| crystal | symmetry | case | method | remark | magnetization M [μB per atom] | expt. |
|---|---|---|---|---|---|---|
| AgCeGe | P6₃mc | - | PBEsol+SOC | - | 0.32 | - |
| CoLa | P6₃/mmc | - | DFT (PBEsol) | doubtful | 0.26 | - |
| Fe₂GeMn | P4/mmm | - | r2SCAN meta-GGA | - | 1.85 | Fe2GeMn (hexagonal DO19, P63/mmc): saturation moment per atom 1.255 μB (5 K, vibrating sample magnetometry) |
| RuPtCoNi2Al3 | R3m | 2 + 2 superlattice | HSE06 hybrid DFT | - | 0.46 | - |
| CoPt₂W | Cmcm | - | DFT (PBEsol) | - | 0.10 | - |
| NaCuMnTeSe | P3m1 | 1 + 1 superlattice | DFT (PBEsol) | - | 0.99 | - |
| CoFeMn₁₀ | Cmmm | 2/2 superlattice | DFT (PBEsol) | doubtful | 0.02 | - |
| Tm2PdPtSb2 | P-4m2 | 1 + 1 superlattice | DFT (PBEsol) | - | 0.53 | - |
| D03 Fe₃Ge | - | - | DFT (PBEsol) | - | 1.31 | saturation moment per atom 1.323 μB (saturation magnetisation) |
| CeCuOS | P4/nmm | - | HSE06 hybrid DFT | - | 0.25 | - |
| Fe₂GaTi | P4/mmm | - | r2SCAN-L | - | 0.11 | - |
| Pt4CoNi | P4/nmm | - | OFR2 | - | 0.69 | - |
| MnNi₆Pt | P4/mmm | 2/2 superlattice | OFR2 | - | 0.95 | - |
| Co₂InS₂ | I4/mmm | - | PBEsol+SOC | - | 0.30 | - |
| SrIrO3 | Cmcm | - | DFT-LDA | - | 0.00 | - |
| MoWCoNi | P4/nmm | 1 + 1 superlattice | DFT (PBEsol) | - | 0.10 | - |
| Cr₂Fe₂GaInRu₂ | P4̄m2 | 1/1 superlattice | r2SCAN meta-GGA | - | 0.98 | - |
| LaYFe2C4 | P1 | 2 + 2 superlattice | r2SCAN meta-GGA | - | 0.33 | - |
| CoFeMoPt | P4/mmm | 2/2 superlattice | WC | - | 0.86 | - |
| Mn₃RhZr₄ | P4/mmm | - | LAK | - | 0.85 | - |
| MnSeTe | - | freestanding sheet, 2L, parallel, top-layer Se over bottom-layer Mn | r2SCAN+rVV10 | - | 1.04 | - |
| Co₂CuRu₃ | P3m1 | - | HSE06 hybrid DFT | - | 0.71 | - |
| FeNi₂ | P3̄m1 | - | AM05 | - | 1.26 | FeNi2 (alloy, Fm-3m): saturation moment per atom 1.444 μB (2 K, SQUID) |
| FeNbV | P4/mmm | 1/1 superlattice | DFT-LDA | - | 0.15 | - |
| Mn2FeGe3 | Cmmm | - | HSE06 hybrid DFT | - | 1.27 | - |
| CoPt3Al2 | Cm | - | r2SCAN meta-GGA | - | 0.29 | - |
| Fe₃Hf₂MnZr₂ | P4mm | 2/2 superlattice | HSE06 hybrid DFT | - | 0.60 | - |
| 1T-MnSe2 | P-3m1 | - | DFT-LDA | - | 0.77 | MnSe2 (P-3m1): saturation moment per atom 1.3 μB (monolayer, film, approximate, MBE-grown on GaSe-seeded GaAs) |
| CoPtRhW | Ama2 | 1/1 superlattice | HISS | - | 0.43 | - |
| AlCdFe₆ | Pm3̄ | 1/1 superlattice | r2SCAN meta-GGA | - | 1.95 | - |
| CoMnPbZr | F4̄3m | - | DFT (PBEsol) | not the ground state; doubtful: the cells may be in different spin or electronic states, so their differences needn't come from the stated change | 0.91 | - |
| Mn6CoNi | P-6m2 | 1 + 1 superlattice | DFT (PBEsol) | - | 0.04 | - |